HSE06 hybrid DFT run on rhombohedral TiTa2Nb3C3 (space group #146) finished: average volume per atom = 13.7 Å^3/atom
Stillinger-Weber (force field) run on tetragonal Hg3SeTe2 (space group #119), under uniaxial strain of -1.5% in the [100] direction finished: average volume per atom = 31.6 Å^3/atom
GGA-PBEsol run on monoclinic YNbO4 finished: average volume per atom = 12.1 Å^3/atom [measured: volume = 12.36 Å³/atom (diffraction)]
GGA-PBEsol run on rhombohedral SrY2P (space group #166) finished: average volume per atom = 32.2 Å^3/atom
LAK run on orthorhombic Ru (space group #42) finished: average volume per atom = 14.2 Å^3/atom [measured: Ru (P63/mmc): volume = 13.57 Å³/atom (diffraction)]
r2SCAN meta-GGA run on trigonal PdCd2 (space group #164) finished: average volume per atom = 18.7 Å^3/atom
GGA-PBEsol run on Al7N2P5 (space group R3m) finished: average volume per atom = 17.4 Å^3/atom
HSE12s+SOC run on trigonal PtSi4C4Sn (space group #156), +1.5% equibiaxial strain in (11-20) finished: average volume per atom = 12.8 Å^3/atom